* Na₄SrCSe in #187: r2SCAN+rVV10 mean density of states in a window of roughly ±0.2 eV centred on EF 0.190 states/eV per atom
* rock-salt InP in Fm-3m: mTASK mean density of states in a window of roughly ±0.2 eV centred on EF 0.467 states/eV per atom, avg. Fermi velocity vF 7.356 10⁵ m/s
* Pd₇PbP₂ in #139: r²SCAN a-axis lattice constant 4.000 angstrom, c lattice constant 19.93 angstrom, ρ 10.56 g cm⁻³, mean distance to the closest neighbouring atom 2.499 angstrom, minimum first-shell coordination distance d_min of Pb 2.829 angstrom, maximum distance from Pb to its first-shell neighbors 2.959 angstrom
* La₃ScPt₄ in #123: GGA-PBEsol bulk modulus B0 106 GPa
* USi₂ in #65: PET-OMat-S (machine-learned potential) average volume per atom 16.5 A^3/atom; vs experiment: USi2 (P6/mmm): volume 20.08 Å³/atom (diffraction)
* TiSn₃S₇Se in #160, +2% [0001] uniaxial strain, lateral dimensions fixed: LAK electron effective mass m* 0.63 mₑ
* OF₂ in #62: rev-vdW-DF2 (remark: doubtful: the pseudopotential, basis or grid may have caused an error) average volume per atom 13.9 A^3/atom
* CoPt2PdSi4 in Pm: WC calculated E_gap 0.00 eV
* D022 VPt₃ in #139: TM mean density of states in a window of roughly ±0.2 eV centred on EF 0.888 states/eV per atom, avg. Fermi velocity vF 3.305 10⁵ m/s, DOS spin polarization near EF 34.11 %, maximum atom-resolved spin moment 0.802 μ_B; vs experiment: VPt3 (phase not stated): ordered moment 1 μB (for V, 1.7 K, atomically ordered)
* PuCo₃ in #166, (0001)-plane biaxial strain: +0.5%: PET-OMat-S (machine-learned potential) average volume per atom 13.8 A^3/atom
* UCdO₄ in #166, (0001)-plane biaxial strain: +4.5%: HSE calculated smallest valence-to-conduction band gap at the same k-point 3.667 eV, directional harmonic mean hole mass ⟨1/mh*⟩⁻¹ 2.412 mₑ
* Hf5Al2N3 in R-3m: PET-OMat-S (machine-learned potential) enthalpy of formation -1.25 eV atom⁻¹